{"compound": "Ge0.75V0.25S", "space_group": "Pnma", "system": "random alloy", "method": "r²SCAN+rVV10", "remark": "The cell didn't keep the structure that is given, since its atoms moved up to 1.7 Å from their sites and it was strained by 5%, so its values are those of a distorted form", "volume per atom [Å³/atom]": 20}
{"compound": "Sn0.619Nb0.381Se2", "space_group": "P-3m1", "system": "random alloy", "method": "r²SCAN+rVV10", "volume per atom [Å³/atom]": 25}
{"compound": "YFe0.75Ti0.25O3", "space_group": "Pnma", "system": "random-alloy phase", "method": "r²SCAN+U", "volume per atom [Å³/atom]": 11}
{"compound": "C12H18Al2Cl6S2", "space_group": "C2/c", "method": "r²SCAN+rVV10", "volume per atom [Å³/atom]": 13}
{"compound": "Pb0.943Cd0.057Se", "space_group": "Fm-3m", "system": "random alloy", "method": "r²SCAN+rVV10", "volume per atom [Å³/atom]": 29}
{"compound": "TiBi", "space_group": "P4/nmm", "method": "r²SCAN+rVV10", "volume per atom [Å³/atom]": 24}
{"compound": "Sr0.75La0.25Rh2Ge2", "space_group": "I4/mmm", "system": "random-alloy phase", "method": "DFT (r2SCAN)", "volume per atom [Å³/atom]": 19}
{"compound": "scandium(III) iodate", "space_group": "R-3", "method": "r²SCAN+rVV10", "volume per atom [Å³/atom]": 15, "experimental value": "volume 14.67 Å³/atom (diffraction)"}